First-principles data

We ran PBEsol on Sc3AlN4 (Imm2) and found that its mean atomic volume is 12.3 A^3/atom.
When Ru3Rh (P-6m2) is calculated with PBEsol, the mean atomic volume is 13.4 A^3/atom.
We ran AM05 on TaPt2Al (P4/mmm) and found that its mean atomic volume is 15.0 A^3/atom.
Measurements on Ru (P63/mmc) at ambient pressure find a volume of 13.57 Å³/atom (diffraction). When hcp Ru (P63/mmc) (at 3 GPa) is calculated with SCAN, the mean atomic volume is 13.3 A^3/atom.
When TiSi2C3 (I-4m2) (-0.5% biaxial strain in the (001) plane) is calculated with PET-OMAD-S (machine-learned potential), the mean atomic volume is 11.2 A^3/atom.
When tetragonal Sc$_{2}$InN$_{3}$ (#139) is calculated with LDA, the mean atomic volume is 11.3 A^3/atom.
When orthorhombic ordered Hf$_{0.5}$Zr$_{0.5}$VN$_{2}$ (#65) is calculated with PET-OMat-S (machine-learned potential) (remark: not the ground state), the mean atomic volume is 10.6 A^3/atom.
In experiments on ZnSe (F-43m), the volume is 22.76 Å³/atom (diffraction). We ran PET-OMAD-S (machine-learned potential) on zinc monoselenide and found that its mean atomic volume is 22.4 A^3/atom.